monoclinic CdMg₃S₂Te₂ (#6) was studied in HSE06, where its calculated E_gap equals 1.85 eV.

Within evGW@r2SCAN, orthorhombic Ag2SO4 (Fddd) is found to have a calculated E_gap of 3.88 eV. As measured, Ag2SO4 (Fddd) has an optical gap of 3.86 eV (at room temperature, by diffuse reflectance, on a polycrystalline sample).